DFT results

TM run on RuCu2Ag (space group F-43m, No. 216) finished: atomic volume = 13.6 Å^3/atom
PBEsol run on BaAgBi (space group P6_3/mmc, No. 194) finished: atomic volume = 31.9 Å^3/atom [experiment: volume = 32.39 Å³/atom (diffraction)]
PBEsol run on Cu4Ni2Sn3Sb3 (space group R32, No. 155), (11-20)-plane biaxial strain: +3% finished: atomic volume = 18.4 Å^3/atom
HSE03 run on Ru2PtNi (space group Cmmm, No. 65) finished: atomic volume = 13.2 Å^3/atom
r²SCAN+D3(BJ)+SOC run on Zr2HgN (space group Cmcm, No. 63) finished: atomic volume = 16.5 Å^3/atom
MACE-MPA-0 (machine-learned potential) run on Zr5WC3 (space group P3m1, No. 156) finished: atomic volume = 16.2 Å^3/atom
HSE06 run on V2O3 (space group Immm, No. 71) finished: atomic volume = 9.7 Å^3/atom [experiment: V2O3 (R-3c): volume = 9.88 Å³/atom (diffraction)]
r2SCAN run on Ta2W2Al (space group I4/mmm, No. 139) finished: atomic volume = 16.6 Å^3/atom
r2SCAN run on ordered In0.8Ga0.2Sb (space group Imm2, No. 44) finished: atomic volume = 33.9 Å^3/atom
MACE-MPA-0 (machine-learned potential) run on YbCu2Si2 (space group I4/mmm, No. 139) finished: atomic volume = 16.2 Å^3/atom
rMS-RPBEl run on wurtzite BeO (space group P63mc), -1% biaxial strain in the (10-10) plane finished: atomic volume = 7.0 Å^3/atom [experiment: unstrained BeO (P63mc): volume = 6.90 Å³/atom (diffraction)]
OFR2 run on C49 HfGe2 finished: atomic volume = 17.5 Å^3/atom [experiment: volume = 18.03 Å³/atom (diffraction)]
HSE06 run on Be2Zn3SSe4 (space group R3m), at 6 GPa finished: atomic volume = 18.6 Å^3/atom
r2SCAN run on Rb2YScSe4 (space group P2/m) finished: atomic volume = 29.2 Å^3/atom
SevenNet-0 (machine-learned potential) run on Ga2PAs (space group P3m1) finished: atomic volume = 22.2 Å^3/atom
r2SCAN run on ordered AlAs0.5Sb0.5 (space group P-4m2, No. 115), (001)-plane biaxial strain: +2.4% finished: atomic volume = 26.7 Å^3/atom
TPSS run on AuCu I finished: atomic volume = 14.5 Å^3/atom [experiment: volume = 14.39 Å³/atom (diffraction)]
r2SCAN run on LaHf2Zn (space group P4/mmm) finished: atomic volume = 22.6 Å^3/atom
r2SCAN run on Ge6S2Se3Te (space group P2/m) finished: atomic volume = 22.0 Å^3/atom
HISS+SOC run on TaAu5 (space group C2/m, No. 12) finished: atomic volume = 17.3 Å^3/atom
MS-B86bl run on SrAuAs (space group P6_3/mmc, No. 194) finished: atomic volume = 25.2 Å^3/atom
optB86b-vdW run on GaAlB2N4 (space group R3m), at 10 GPa finished: atomic volume = 8.1 Å^3/atom
r2SCAN run on Ba2ScSnO6 (space group Fm-3m, No. 225) finished: atomic volume = 14.4 Å^3/atom
r²SCAN+D4 run on MgIn2SeS3 (space group P1), +3.6% uniaxial strain along [100] finished: atomic volume = 26.2 Å^3/atom
MACE-MPA-0+D3(BJ) (machine-learned potential) run on CdHgZn5Te7 (space group R3m, No. 160) finished: atomic volume = 30.4 Å^3/atom
r2SCAN run on BeZn5SSe5 (space group Pm, No. 6), pressure: 1 GPa finished: atomic volume = 21.0 Å^3/atom
optPBE-vdW run on Au2ScBO4 (space group I-4) finished: atomic volume = 12.7 Å^3/atom
HSE06 run on Ni3Au3Pd2 (space group C222) finished: atomic volume = 15.0 Å^3/atom
PET-OMAD-S (machine-learned potential) run on ordered Ba0.25Sr0.75S (space group P4/mmm, No. 123) finished: atomic volume = 28.1 Å^3/atom
SCAN+rVV10 run on SnMoS2Se2 (space group P-6m2, No. 187) finished: atomic volume = 21.6 Å^3/atom
Stillinger-Weber (force field) run on ordered Hg0.75Zn0.25Te (space group Amm2, No. 38) finished: atomic volume = 32.3 Å^3/atom
r2SCAN run on ε-FeSi (space group P2_13, No. 198), (001)-plane biaxial strain: +2% finished: atomic volume = 11.0 Å^3/atom